Computed values

LAK gives orthorhombic Al-Ti compound AlTi (space group Cmme, no. 67) a theoretical energy gap of 0.00 eV. When AlTi (P4/mmm) is measured, the band gap is 0 eV (metallic, no gap).
PBEsol gives orthorhombic B₃CV₆ (space group Amm2, no. 38) (at the lattice parameters of Mo₆B₃C) a theoretical energy gap of 0.00 eV.
BLYP gives monoclinic Au₂Ba₄OS₇Sr (space group Cm, no. 8) (+3% biaxial (100) strain at constant perpendicular cell length) a theoretical energy gap of 0.43 eV.
DD-RSH-CAM+SOC predicts that triclinic CdMg₂Se₄Te₂Zn₃ (space group P1, no. 1) has a theoretical energy gap of 2.50 eV.
LDA predicts that triclinic MgSSeTe₂Tl₂ (space group P1, no. 1) has a theoretical energy gap of 0.30 eV.
TPSS gives orthorhombic Sr-Pd-Ag compound Sr₂Pd₂Ag (space group Immm, no. 71) (under +0.75% shear between [010] and [100]) a theoretical energy gap of 0.00 eV.
B3LYP predicts that zircon-type CaCrO₄ (at 2.5 GPa) has a theoretical energy gap of 3.88 eV.
DD-RSH-CAM predicts that Sr2BiSbO6 (space group R-3) (at 8 GPa) has a theoretical energy gap of 4.31 eV.
HSE06 predicts that tetragonal Bi₄CdGe₂Zn (space group I4̄, no. 82) (biaxially strained by -3% in the (001) plane) has a theoretical energy gap of 0.00 eV.
HSE06 gives cubic Ba₂O₆SeSr (space group Fm3̄m, no. 225) a theoretical energy gap of 4.77 eV.
PBEsol gives trigonal Al₅As₅GaP (space group P3m1, no. 156) (+2.4% biaxial (0001) strain at constant perpendicular cell length) a theoretical energy gap of 0.96 eV.
TPSS predicts that MoGeO2 (space group C2/m) (-3% biaxial strain in the (010) plane) has a theoretical energy gap of 0.00 eV.
HSEsol predicts that cubic Zr-Pd-Au-Zn compound ZrPdAuZn (space group F4̄3m, no. 216) has a theoretical energy gap of 0.00 eV.
HSE06 gives rhombohedral Cd₃MgS₃Te (space group R3m, no. 160) a theoretical energy gap of 1.99 eV.
r2SCAN gives monoclinic magnesium vanadium oxide MgV₂O₆ (space group C2/m, no. 12) (biaxially strained by -1.6% in the (001) plane) (remark: doubtful: this method may have relaxed the cell to another structure than the given one) a theoretical energy gap of 3.01 eV.
B1WC gives rhombohedral GeSi (space group R3̄m, no. 166) (+1.5% biaxial (0001) strain at constant perpendicular cell length) a theoretical energy gap of 1.04 eV. In the lab, Si0.5Ge0.5 (alloy, amorphous) shows an optical gap of 1.43 eV (film, hydrogenated a-Si,Ge:H, about 50 at.% Ge, magnetron sputtered, Tauc plot).
HSE06 gives NaBaBiWO6 (space group F-43m) a theoretical energy gap of 2.86 eV.
HISS+SOC predicts that orthorhombic francium potassium bromide FrK₃Br₄ (space group Cmmm, no. 65) has a theoretical energy gap of 5.52 eV.
HSE06 gives orthorhombic lithium calcium nitride LiCaN (space group Pnma, no. 62) a theoretical energy gap of 2.37 eV.
HSE06 predicts that monoclinic yttrium silver oxide YAgO₂ (space group C2/m, no. 12) has a theoretical energy gap of 3.78 eV.
HSE06 predicts that monoclinic Al₂As₂InN (space group Cm, no. 8) (at 12 GPa) has a theoretical energy gap of 0.00 eV.
WC gives monoclinic Ta-Nb-Au compound TaNbAu₁₀ (space group C2/m, no. 12) a theoretical energy gap of 0.00 eV.
HSEsol gives In2GaN3 (space group I-4m2) a theoretical energy gap of 0.97 eV.
PBEsol predicts that monoclinic La-Co-Al compound LaCoAl (space group C2/m, no. 12) has a theoretical energy gap of 0.00 eV.
r2SCAN+D4+SOC predicts that Mg3Cd4S5Se2 (space group R3m) has a theoretical energy gap of 2.01 eV.
HSE06 gives Rb2SeCl4Br2 (space group I4/mmm) a theoretical energy gap of 2.73 eV.
PBEsol gives AcZn2PAs3N (space group Cm) a theoretical energy gap of 0.27 eV.
HSE06 predicts that trigonal magnesium cadmium zinc oxide Mg₂CdZn₃O₆ (space group P3m1, no. 156) has a theoretical energy gap of 3.05 eV.
MS-B86bl predicts that SrCd2Ga2 (space group I4/mmm) has a theoretical energy gap of 0.00 eV.
HSE06 gives hexagonal titanium aluminum nitride Ti₂AlN (space group P6₃/mmc, no. 194) (under +3.38% shear between [0001] and [112̄0]) a theoretical energy gap of 0.00 eV. Measurements on unstrained Ti2AlN (MAX phase, P63/mmc) find a band gap of 0 eV (a metal, no gap).
LDA gives hexagonal molybdenum tantalum carbide MoTaC₂ (space group P6₃/mmc, no. 194) (at the lattice parameters of MoVC₂) a theoretical energy gap of 0.00 eV.
r2SCANh predicts that cubic Be₄OSe₃ (space group P4̄3m, no. 215) has a theoretical energy gap of 2.64 eV.